Compound, Symmetry, experimental value, Method, Computed widest gap in the density of states around EF [eV], Computed energy separation between the highest filled and lowest empty states [eV]
tetragonal manganese gallium sulfide, "I4̄, #82", "band gap 3.47 eV (single crystal, in the basal plane, spectroscopic ellipsometry)", DFT-PBE, 1.150, 1.150
monoclinic Zn₃S₂Se, "P2₁, #4", -, HSE06@PBE, 2.923, 2.923